compound	symmetry	case	method	remark	result	observed
Na4MgTe2Cl2	I4/mmm, No. 139	-	HSEsol	-	calculated minimum direct band gap 2.105 eV	-
hexagonal-diamond Ge	-	neutral lattice vacancy (V_Ge), relative to the pure elements, supercell of 48 atoms	SevenNet-0 (machine-learned potential)	-	defect formation enthalpy ΔHf 1.01 eV	Ge (Fd-3m): vacancy formation energy 192.9 kJ/mol
PdTa2S3Se3	Cm, No. 8	sheet, 2-layer slab	DFT (LDA)	-	density of states within about 0.2 eV of the Fermi energy 0.151 states/eV per atom	-
ferroelectric LiTaO3	-	-	WC	doubtful: it includes the strain energy of another functional's geometry	formation energy -2.87 eV per atom	formation enthalpy -1416 kJ/mol, or -2.935 eV/atom (rhombohedral, powder, 298 K, oxide melt solution calorimetry with thermochemical cycle)
hexagonal ZnS(10-10) surface	-	9.7 Å thick	DFT (LDA)	-	mean nearest-neighbor separation 2.235 angstrom; distance between the top and bottom atomic planes of the slab 7.869 angstrom; shortest interatomic distance 2.172 angstrom	-
Ga3Al2N5 (gallium aluminum nitride)	R3m, No. 160	neutral aluminum vacancy (V_Al) (site 2 of 2), 40 atoms/cell	HSEsol	-	calculated E_LUMO − E_HOMO 1.245 eV; cell spin magnetic moment 3 μ_B; largest local spin magnetic moment μ_spin 0.561 μ_B	-
tetradymite-type Bi2Te2Se	R-3m	sheet, 1 layer	r²SCAN+D3(BJ)	-	VBM depth below vacuum 5.63 eV	-
β-AlF3	-	substitutional tin impurity at the aluminum site (Sn_Al) (site 1 of 2), 1/6 substitution	HSE06@PBE	doubtful	calculated largest Eg near the Fermi energy 4.347 eV	undoped AlF3 (R-3c): band gap 11.0 eV (approximate value)
Ga2AlAs3 (gallium aluminum arsenide)	Imm2, No. 44	-	RPBE	-	calculated energy gap 0.75 eV	-
InGaS2 (indium gallium sulfide)	Pmn2_1, No. 31	-	WC	-	calculated energy gap 1.33 eV	-
β-KBiS2(11-20) surface	-	4.2 Å thick	DFT-PBE	-	electron affinity 2.18 eV	-
W3MoO12 (tungsten molybdenum oxide)	P4, No. 75	substitutional tantalum impurity at the tungsten site (Ta_W) (site 1 of 3), 1/6 substitution	DFT-PBE	doubtful: it includes the strain energy of another functional's geometry	energy of substitution -0.53 eV	-
YNbO4	P2/c	neutral Y interstitial, 24-atom cell	DFT-PBEsol	-	largest displacement of a host atom 0.248 angstrom	-
Ru-Pb compound RuPb2	P4_2/mnm, No. 136	(100) facet, 16.8 Å thick	PW91	doubtful	density of states within about 0.2 eV of the Fermi energy 0.430 states/eV per atom	-
HfZrSi2O8	I-4m2, No. 119	substitutional aluminum impurity at the silicon site (Al_Si) (site 1 of 2), doped with 12.5% aluminum	DFT-PBE	-	a-axis lattice constant 6.676 angstrom; unit-cell edge length c 6.067 angstrom; ⟨d⟩ from the doped site to its 4 NNs 1.758 angstrom; change in cell volume per atom 0.911 %	-
GeSiC2(110) surface	I-42d, No. 122	H-terminated 9.5 Å slab	DFT-PBE	-	VBM depth below vacuum 4.81 eV	-
LiMoC2 (lithium molybdenum carbide)	R-3m, No. 166	-	PET-OMAD-S (machine-learned potential)	-	formation energy 0.56 eV per atom	-
FeNiB	Fmmm	(110) surface, 7.1 Å film	WC	-	net magnetization 0.70 Bohr magnetons per atom	-
Pd-Pt compound Pd5Pt3	I4/mmm, No. 139	-	SCAN	doubtful: it includes the strain energy of another functional's geometry	mixing enthalpy (reference states: Pt and Pd, both in space group Fm-3m) -42.02 meV/atom	-
antifluorite K2O	-	neutral oxygen vacancy (V_O), supercell size: 48 atoms, chemical potential limit: K-rich	DFT-PBE	doubtful: it includes the strain energy of another functional's geometry	defect formation enthalpy ΔHf 1.61 eV	-
GaAl3Sb4 (gallium aluminum antimonide)	Pm, No. 6	-	DFT-r2SCAN	-	θD^el 287.3 K	-
rhombohedral MoS2	-	sheet, 5-layer slab	non-SCC DFTB+LJ (tight binding)	-	hole effective mass (harmonic mean over directions) 0.574 m_0	-
Bi4Se3Te3	P2/m	sheet, 1 layer	PBE+D3(BJ)	-	VBM depth below vacuum 5.56 eV	-
Ge2Si3	C2/m, No. 12	-	DFT-PBE	-	calculated minimum direct band gap 0.603 eV	-
VNbAs2Cl2	P2/m, No. 10	-	DFT-PBEsol	-	density of states within about 0.4 eV of the Fermi energy 0.438 states/eV per atom; largest local spin magnetic moment μ_spin 1.387 μ_B	-
In4As3P	P-42m, No. 111	substitutional sulfur impurity at the phosphorus site (S_P), biaxial ε∥ = +1.6% on (001), doping level 1/4	WC	-	calculated E_LUMO − E_HOMO 0.000 eV	-
Ti	P6/mmm, No. 191	substitutional hafnium (Hf_Ti) (11-fold site), doped with 5.56% hafnium	DFT-PBEsol	-	a-axis lattice constant 4.533 angstrom; unit-cell edge length c 2.808 angstrom; ⟨d⟩ from the doped site to its 11 NNs 2.880 angstrom; change in cell volume per atom 1.623 %	-
PdNiGe (palladium nickel germanide)	P4/nmm, No. 129	(100) facet, 7.2 Å thick	PET-OMat-S (machine-learned potential)	-	specific surface energy 1.44 J m-2	-
Pd-Cu compound PdCu7	Pmmm, No. 47	neutral copper vacancy (V_Cu) (site 1 of 4), supercell size: 32 atoms, chemical potential limit: Pd-rich	MACE-MPA-0 (machine-learned potential)	-	defect formation enthalpy ΔHf 1.13 eV	-
SbAlSe3	P3m1, No. 156	neutral selenium vacancy (V_Se) (next to 3 Sb), 35 atoms/cell	HSE06@PBE	-	calculated largest Eg near the Fermi energy 0.670 eV; calculated E_LUMO − E_HOMO 0.670 eV	-
Li4SSe	R-3m	(11-20) surface, 6.2 Å film	revTPSS	doubtful: it includes the strain energy of another functional's geometry	specific surface energy 0.49 J m-2	-
Ga3AsSbP	Cm, No. 8	-	PBE+D3	doubtful: it includes the strain energy of another functional's geometry	formation energy -0.27 eV per atom	-